{"compound": "GaAgOS", "space_group": "P3m1", "method": "PBE", "mean atomic volume [Å³ per atom]": 17.5}
{"compound": "GeSi4C5", "space_group": "Imm2", "method": "PET-MAD-S 1.6 (machine-learned potential)", "ΔE_f [eV atom⁻¹]": -0.20}
{"compound": "TaAlO4", "space_group": "Cmc21", "system": "at 10 GPa", "lab value": "TaAlO4 (C2/m) at ambient pressure: volume 11.73 Å³/atom (diffraction)", "method": "SevenNet-0 (machine-learned potential)", "mean atomic volume [Å³ per atom]": 11.3}
{"compound": "CdHgSe2", "space_group": "P3m1", "system": "at 1 GPa", "method": "PBE", "mean atomic volume [Å³ per atom]": 29.6}
{"compound": "Al2ScLaO6", "space_group": "R32", "method": "PBEsol", "mass per unit volume [g/cc]": 5.436, "average nearest-neighbor distance [Å]": 1.958, "cell parameter a [Å]": 5.247, "c [Å]": 12.83, "mean distance d_avg of the 3 nearest atoms from the Sc site [Å]": 2.097}
{"compound": "Mo3Ta3N4", "space_group": "P4mm", "system": "under +4.5% shear between [001] and [110]", "method": "PBEsol", "theoretical VBM–CBM gap [eV]": 0.00}
{"compound": "Ga3NAs2", "space_group": "P3m1", "method": "PBE", "mean atomic volume [Å³ per atom]": 19.6}
{"compound": "orthorhombic TiLa2O5", "lab value": "volume 15.47 Å³/atom (diffraction)", "method": "r2SCAN", "mean atomic volume [Å³ per atom]": 15.5}
{"compound": "WNiO4", "space_group": "P2/c", "method": "PBEsol", "remark": "doubtful", "direction-averaged hole mass m_h (harmonic mean) [m_e]": 1.671}
{"compound": "CaCu5-type Ni5Y", "lab value": "band gap 0 eV (Haucke compound, a metal, no gap)", "method": "PBEsol", "theoretical VBM–CBM gap [eV]": 0.00}
{"compound": "MnS", "space_group": "P63/mmc", "lab value": "MnS (Fm-3m): ordered moment 4.54 μB (for Mn, at 4.2 K, by neutron diffraction)", "method": "SCAN", "highest spin moment of any atom [μ_B]": 4.222}
{"compound": "Ni2PtVSi4", "space_group": "Pm", "method": "revTPSS", "magnetic moment [μB per atom]": 0.11}
{"compound": "NbTaAsP", "space_group": "Imm2", "method": "PBE", "ΔE_f [eV atom⁻¹]": -0.80}
{"compound": "Ta2Ni", "space_group": "Fm-3m", "method": "EAM (force field)", "remark": "without LO-TO splitting", "highest-frequency Γ mode without LO–TO splitting [cm-1]": 249}
{"compound": "Zr2HfSr3O9", "space_group": "P4/mmm", "method": "PBEsol", "mean atomic volume [Å³ per atom]": 14.0}
{"compound": "cubic SnTe", "lab value": "shear modulus 20.8 GPa (isotropic average of measured elastic constants), Young's modulus 51.2 GPa (ultrasonic pulse echo), C11 112.5 GPa (298 K), C12 7.5 GPa (298 K), C44 11.72 GPa (298 K), Poisson's ratio 0.267 (isotropic average of measured elastic constants)", "method": "LDA", "shear modulus (VRH average) [GPa]": 33.23, "aggregate Young's modulus Y (VRH) [GPa]": 82.06, "c11 [GPa]": 149.7, "c12 [GPa]": 2.47, "c44 [GPa]": 18.24, "ν_VRH": 0.235}
{"compound": "TaSbO5", "space_group": "I4mm", "method": "LDA", "theoretical VBM–CBM gap [eV]": 1.78}
{"compound": "Bi2P2Te3", "space_group": "R-3m", "system": "in the Bi2P2Se3 lattice", "method": "RPBE", "mean density of states in a window of roughly ±0.2 eV centred on E_F [states/eV per atom]": 0.455}
{"compound": "TiSnPb2O6", "space_group": "Pmm2", "method": "PBE", "direction-averaged hole mass m_h (harmonic mean) [m_e]": 0.546}
{"compound": "NbTiVO6", "space_group": "Cm", "method": "revPBE", "magnetic moment [μB per atom]": 0.22}
{"compound": "BaSrTi2O6", "space_group": "Pm", "method": "PBEsol", "shortest center-to-vertex distance in the Sr coordination polyhedron [Å]": 2.653, "maximum distance from Sr to its first-shell neighbors [Å]": 2.861}
{"compound": "SnCaO2", "space_group": "P4mm", "method": "rVV10", "lowest zone-center optical phonon frequency (negative if imaginary) [cm-1]": 155.7}
{"compound": "Sr2MnTeO6", "space_group": "I4/m", "method": "PET-OMat-S (machine-learned potential)", "remark": "not the ground state", "mean atomic volume [Å³ per atom]": 13.5}
{"compound": "Nb2Mo2CO3", "space_group": "P3m1", "method": "vdW-DF", "mean atomic volume [Å³ per atom]": 11.7}
{"compound": "VTaGe2", "space_group": "R-3m", "method": "PET-OMat-S (machine-learned potential)", "remark": "not the ground state", "c44 [GPa]": 91.69, "ν_VRH": 0.365, "longitudinal acoustic velocity (polycrystalline average) [km/s]": 4.618, "v_t (polycrystal) [km/s]": 2.130, "Debye temperature derived from elastic moduli [K]": 277.7}
{"compound": "NiCo3RuSi10", "space_group": "Cm", "system": "at 4 GPa", "method": "LDA", "theoretical VBM–CBM gap [eV]": 0.00}
{"compound": "InMo3Te3", "space_group": "P63/m", "method": "PET-OMAD-S (machine-learned potential)", "remark": "without LO-TO splitting", "highest-frequency Γ mode without LO–TO splitting [cm-1]": 268}
{"compound": "In2Sc5N7", "space_group": "I4/mmm", "system": "-0.75% (001) biaxial strain", "method": "PET-OMat-S (machine-learned potential)", "strain energy [meV/atom]": 1.550, "average in-plane stress (σ_xx + σ_yy)/2 (tensile > 0) [GPa]": -2.822}
{"compound": "TiPtS2Se2", "space_group": "P2/m", "method": "PBE+D3(BJ)", "mean atomic volume [Å³ per atom]": 19.7}
{"compound": "SnLaLiP2", "space_group": "Pmmm", "method": "PBE", "mean density of states in a window of roughly ±0.2 eV centred on E_F [states/eV per atom]": 0.302}
{"compound": "ZrTiO4", "space_group": "Cm", "method": "GLLB-SC", "remark": "doubtful", "direction-averaged hole mass m_h (harmonic mean) [m_e]": 6.178}
{"compound": "Al2YLaO6", "space_group": "P4/mmm", "method": "PBEsol", "bulk modulus [GPa]": 210}